Computed values

indium phosphide (InP), [110] axis strained uniaxially by -0.5% | r2SCAN+D3(BJ) | volume 25.3 Å³/atom [expt.: unstrained InP (F-43m): volume = 25.27 Å³/atom (diffraction)]
nickel platinum telluride (NiPtTe₂) (space group #164) | PET-OMat-S (machine-learned potential) (remark: without LO-TO splitting) | top zone-centre optical mode 186 1/cm
MgZn3O4 (space group Cm), +2% uniaxial strain along [001] | PBE | energy relative to the unstrained structure 1.767 meV per atom | uniaxial stress (tension positive) 2.420 GPa
ZrSeS, 2D sheet | PBEsol (remark: doubtful) | electron affinity χ 5.29 eV
Ba2LuNbO6 (space group Fm-3m) | PBE (remark: without LO-TO splitting) | top zone-centre optical mode 769 1/cm
W6Ag (space group Fmmm), -0.8% biaxial strain in the (100) plane | GFN1-xTB (tight binding) | energy relative to the unstrained structure 1.583 meV per atom | mean in-plane stress (negative in compression) -1.956 GPa
copper tin antimonide (Cu₆SnSb) (space group #25) | rev-vdW-DF2 | volume 15.1 Å³/atom
ordered Sn₀.₅Ge₀.₅ (space group #194) | PBE (remark: doubtful: it includes the strain energy of another functional's geometry) | energy per atom referenced to the I4̄m2 structure 27.73 meV per atom